DFT results

Crystal  Space group  Theory  Result  observed
hexagonal lanthanum fluoride  P6_3/m  HSEsol  cell volume per atom 16.1 Å^3/atom  LaF3 (P-3c1): volume = 13.74 Å³/atom (diffraction)
cubic lithium gallium nitride  Ia-3  r²SCAN+D3(BJ)  harmonic mean of the directional hole effective masses 0.716 m0  -